First-principles data

CoNiCuAl3 (P3m1) by GGA-PBE -> computed E_gap 0.0 eV
Mg4HfTiO8 (P222_1), +2.4% (001) biaxial strain, out-of-plane dimension fixed by AM05 -> computed E_gap 3.5 eV
AlBN2 (R3m), biaxial ε∥ = -2%, (0001) plane by HSE06@PBE -> computed E_gap 4.3 eV
TaMoSe4, two-dimensional crystal, in-plane uniaxial ε = -1%, ⊥ shortest lattice translation by GGA-PBEsol -> computed E_gap 0.0 eV
PbZr3O4F6 (Fm-3m), at 16 GPa by AM05 -> computed E_gap 2.5 eV
anatase titanium dioxide by GFN1-xTB (tight binding) -> computed E_gap 1.7 eV; vs experiment: band gap = 3.2 eV (anatase)
InAl3N4 (C2/m) by GLLB-SC -> computed E_gap 3.4 eV
CuPbF6 (P-1), +1.5% shear deformation between [001] and [100] by HSEsol -> computed E_gap 1.7 eV